Calculated properties

Compound; Symmetry; System; experiment; Method; Result
NaCl-type strontium sulfide; -; (110) biaxial strain, ε = +3.6%; unstrained SrS (Fm-3m): band gap 4.1 eV; HSE06; theoretical band-gap energy 3.4 eV
Zr2TiS6; -; isolated sheet; -; HSE03; EA 5.4 eV
Hf2BiKO6; Pmm2; at a pressure of 5 GPa; -; HSE06@PBE; theoretical band-gap energy 5.1 eV
MgGeV2O8; Amm2; using the MgSiV2O8 cell parameters; -; PBE; "average nearest-neighbor distance 1.777 angstrom; mean distance between the germanium site and the 4 closest atoms 1.797 angstrom"